| Crystal | Space group | System | Method | Result | lab value |
|---|---|---|---|---|---|
| MgInAlO4 | R3m | -1% uniaxial strain along [1-100] | PBE | strain averaged over the two transverse directions 0.326 % | - |
| Fe4Ni2Ge5 | C2/m | - | PBE | average volume per atom 13 Å³/atom | - |
| trigonal LuCuNBr | P3m1 | - | PET-OMat-S (machine-learned potential) | ΔH<sub>f</sub> -1.0 eV per atom | - |
| cubic NbN | Fm-3m | - | MACE-MPA-0 (machine-learned potential) | Voigt–Reuss–Hill shear modulus 63.73 GPa; E<sub>VRH</sub> 179.8 GPa; C<sub>11</sub> 635.2 GPa; C<sub>12</sub> 184.8 GPa; C<sub>44</sub> 17.09 GPa; VRH Poisson's ratio 0.410 | shear modulus 165 GPa (Voigt average of elastic constants measured by neutron scattering), Young's modulus 400 GPa (sound velocity), C11 608 GPa (295 K, neutron scattering), C12 134 GPa (295 K, neutron scattering), C44 117 GPa (295 K, neutron scattering), Poisson's ratio 0.26 (sound velocity) |
| Sn2Pb2Se3Te | P4/mmm | - | LDA | theoretical bandgap 0.0 eV | - |
| alpha-NaAlH<sub>4</sub> | - | (001) in-plane biaxial strain of -1.5% | PBE+D3 | strain energy per atom 1.058 meV per atom; avg. in-plane stress (+ = tension) -0.776 GPa | - |
| LaBi2FeO6 | R3 | at 10 GPa | r2SCAN | a 5.873 Å; lattice parameter c 13.63 Å; density ρ 8.670 g/cm3; mean nearest-neighbour (NN) spacing 2.103 Å; minimum distance from Fe to its nearest neighbors 1.977 Å; distance from Fe to its farthest first-shell neighbor 2.097 Å | - |
| hexagonal GaAs | P6<sub>3</sub>/mmc | - | PBEsol | bulk modulus B 80 GPa | GaAs (cubic, F-43m): bulk modulus 75 GPa |